RuCoNiSi6 (I4mm) by PW91 (remark: doubtful: it includes the strain energy of another functional's geometry) -> heat of formation -0.34 eV per atom
BaPbSn2O6 (barium lead tin oxide) (Pmm2) by DFT-PBEsol -> heat of formation -1.89 eV per atom
Ta3V3GaGe (R3), at 5 GPa by DFT-PBEsol -> cell volume per atom 14.7 Å³/atom
Pt5PdGeSi5 (Pmm2) by DFT-PBEsol -> N(E) within ~0.4 eV of E_F 0.174 states/eV per atom
In2Ni3PBr (R3m) by PET-OMat-S (machine-learned potential) (remark: without LO-TO splitting) -> highest-frequency Γ mode without LO–TO splitting 412 1/cm
Tl2Pt10AsP (Pmmm), -1.6% [100] uniaxial strain by PET-OMAD-S (machine-learned potential) -> cell volume per atom 16.1 Å³/atom
Ni2Ti2GeSi3 (Pm), biaxially strained by +1% in the (001) plane by DFT (LDA) -> calculated electronic band gap 0.00 eV
Tl4V2O7 (P-3m1) by DFT-r2SCAN -> maximum local spin moment 0.000 Bohr magnetons
Ti3Hf2B2C3 (Cm) by PET-OMat-S (machine-learned potential) -> wavenumber of the lowest-lying optical phonon at the Brillouin zone centre (negative if imaginary) 153.6 1/cm
BiSbSe2Te, 2D sheet, under an in-plane biaxial strain of +1% by DFT-PBE -> average nearest-neighbor distance ⟨d_NN⟩ 2.932 Å, out-of-plane distance between the outermost atoms 7.167 Å, min. Bi–1NN distance 2.892 Å, distance from bismuth to the furthest atom in its first coordination sphere 3.266 Å
intermetallic Nb2Co3Ga (P6_3/mmc) by DFT-PBE -> heat of formation -0.25 eV per atom
MgO, sheet by DFT-PBEsol -> ionization energy 5.02 eV
BaLaGaO4 (I4mm), +1.5% uniaxial strain along [001] by DFT-PBE (remark: doubtful) -> applied uniaxial stress (σ > 0 for tension) -0.058 GPa
Ba2ZrPbO6 (barium zirconium lead oxide) (P4/mmm), +3% [001] uniaxial strain by GLLB-SC -> calculated electronic band gap 1.07 eV
TiS2 (titanium sulfide) (P-3m1), +2.4% [1-100] uniaxial strain by optB88-vdW (remark: without LO-TO splitting) -> highest-frequency Γ mode without LO–TO splitting 350 1/cm
LaCoAl4 (Pmma), -1.6% uniaxial strain along [001] by DFT-PBEsol -> cell volume per atom 17.6 Å³/atom [observed: unstrained LaCoAl4 (Pmma): volume = 18.40 Å³/atom (diffraction)]
ordered Mo0.5W0.5N (P-6m2), biaxially strained by +2.4% in the (10-10) plane by DFT-PBEsol -> N(E) within ~0.2 eV of E_F 0.560 states/eV per atom, elastic strain energy 26.91 meV/atom, avg. in-plane stress (+ = tension) 17.28 GPa
AlGa3PAs3 (Cm) by DFT-PBE -> ρ_calc 4.450 g/cm3, average nearest-neighbor distance ⟨d_NN⟩ 2.437 Å, lattice parameter along the a axis 13.33 Å, b 4.019 Å, unit cell dimension c 6.960 Å, angle between the a and c axes of the conventional cell 100.0 deg
Fe3Co5 (Pmm2) by PET-OMat-S (machine-learned potential) (remark: without LO-TO splitting) -> highest-frequency Γ mode without LO–TO splitting 323 1/cm
SrPbTi2O6 (strontium lead titanium oxide) (I4mm) by DFT-PBE -> static ε_r 94.5 [observed: SrPbTi2O6 (alloy, P4mm): static permittivity = 813 (298 K, dielectric measurement at 100 Hz)]
ordered AlP0.25As0.75 (Amm2), biaxially strained by -0.8% in the (001) plane by DFT-PBEsol -> lattice parameter along the a axis 3.953 Å, b 7.902 Å, unit cell dimension c 11.35 Å, ρ_calc 3.408 g/cm3, average nearest-neighbor distance ⟨d_NN⟩ 2.413 Å, min. Al–1NN distance 2.387 Å
Zn2GeTe3 (P3m1) by rev-vdW-DF2 -> ρ_calc 5.120 g/cm3, average nearest-neighbor distance ⟨d_NN⟩ 2.691 Å, lattice parameter along the a axis 4.328 Å, unit cell dimension c 11.72 Å, first-shell ⟨d⟩ at the Te site 2.715 Å
La2Ge (lanthanum germanide) (P6_3/mmc) by DFT-PBE -> c33 81.25 GPa, c44 25.13 GPa
intermetallic NbW2 (I4/mmm) by DFT-r2SCAN -> N(E) within ~0.2 eV of E_F 0.399 states/eV per atom